First-principles data

At the DFT-PBEsol level, Ta₃Ti₂C₅ [C2/m] ([010] axis strained uniaxially by -0.75%) shows a cell volume per atom of 11 Å³/atom.
According to DFT-PBE, Sr₂AlSbO₆ [Fm-3m] ([110] axis strained uniaxially by +2.25%) has a cell volume per atom of 12 Å³/atom.
According to DFT-r2SCAN, hexagonal ReB₂ [P6₃/mmc] has a cell volume per atom of 9 Å³/atom. When it is measured, the volume is 9.08 Å³/atom (diffraction).
According to EAM (force field), W7Mo [C2/m] (-0.8% uniaxial strain along [010]) has a cell volume per atom of 16 Å³/atom.
According to DFT-PBE, ZrFe6Al6 [Immm] has a cell volume per atom of 14 Å³/atom.
According to DFT-r2SCAN, CuSbS₂ [R3m] has a cell volume per atom of 22 Å³/atom. In experiments on CuSbS2 (Pnma), the volume is 20.70 Å³/atom (diffraction).
According to PBE+D3(BJ), trigonal Te (-1.6% (0001) biaxial strain) has a cell volume per atom of 31 Å³/atom. In experiments on unstrained Te (P3221), the volume is 33.77 Å³/atom (diffraction).
According to PET-OMat-S (machine-learned potential), NaInB₂C₂ [P-3m1] has a cell volume per atom of 11 Å³/atom.
At the PET-OMAD-S+D3(BJ) (machine-learned potential) level, CuInCl4 [P2/m] (at 8 GPa) shows a cell volume per atom of 18 Å³/atom.
At the optB86b-vdW level, AuSb₂ [Fm-3m] shows a cell volume per atom of 27 Å³/atom. Measurements on it find a volume of 24.57 Å³/atom (diffraction).
At the PBE+D3(BJ) level, TiSSe [P3m1] shows a cell volume per atom of 19 Å³/atom.
At the PET-OMat-S (machine-learned potential) level, Ru₃Ni [Cmc2₁] ([001] axis strained uniaxially by -2%) shows a cell volume per atom of 13 Å³/atom.
At the revPBE level, Au shows a cell volume per atom of 18 Å³/atom. As measured, it has a volume of 16.96 Å³/atom (diffraction).
At the MACE-MPA-0 (machine-learned potential) level, Zr₄NbN₅ [I4/mmm] shows a cell volume per atom of 12 Å³/atom.
At the PBE+D3(BJ) level, Re₂SSe₃ [P3m1] shows a cell volume per atom of 18 Å³/atom.
At the PBE+D4 level, AlBP₂ [P-3m1] shows a cell volume per atom of 15 Å³/atom.